Calculated properties

[r²SCAN] monoclinic ZnMnS₂ [Cm], biaxially strained by +1% in the (010) plane: magnetic moment per atom = 0.0 μ_B/atom
[rVV10] Cd3PbO4 [I4mm]: calculated minimum direct band gap = 0.215 eV
[GFN1-xTB (tight binding)] monoclinic NiCo₂RuSi₈ [C2/m], biaxially strained by +1% in the (010) plane, cell otherwise fixed: elastic strain energy = 2.682 meV per atom, mean in-plane stress σ∥ (positive = tensile) = 2.776 GPa
[MACE-MPA-0 (machine-learned potential)] orthorhombic Ge₂ZrTiO₆ [Amm2] (remark: without LO-TO splitting): top zone-centre optical mode = 654 1/cm
[PBE] MoTe2, sheet: density of states N(E) averaged over approximately EF ± 0.2 eV = 0.224 states/eV per atom
[PBE+D3(BJ)] trigonal VMoS₂Se₂ [P3m1], biaxially strained by -2.4% in the (0001) plane: cell length a = 3.136 Å, lattice constant c = 12.28 Å, density ρ = 5.858 g cm⁻³, average distance from each atom to its closest neighbor = 2.397 Å, shortest Mo nearest-neighbour distance = 2.386 Å, longest Mo–X distance (X = first-shell neighbor) = 2.512 Å
[PBEsol] cubic GeMn₂O₄ [Fd3̄m] (remark: not the ground state): maximum site-projected spin moment = 4.379 μ_B
[PBE0@PBE] orthorhombic Zr₂SrBaO₆ [Pmm2]: calculated minimum direct band gap = 6.123 eV
[PET-OMAD-S+D3(BJ) (machine-learned potential)] HfGeO4 [I41/a], -1.5% biaxial strain in the (001) plane: volume = 10 Å³/atom [lab value: unstrained HfGeO4 (I41/a): volume 10.34 Å³/atom (diffraction)]
[LDA] cubic WSi₂ [Fm3̄m]: density of states N(E) averaged over approximately EF ± 0.2 eV = 0.779 states/eV per atom
[PBE] orthorhombic In₈CuAg₃ [C222], biaxially strained by -1.5% in the (001) plane: mean in-plane stress σ∥ (positive = tensile) = -2.071 GPa
[PBEsol] orthorhombic SnCuNi₂ [Pmm2]: volume = 13 Å³/atom [lab value: SnCuNi2 (Fm-3m): volume 13.05 Å³/atom (diffraction)]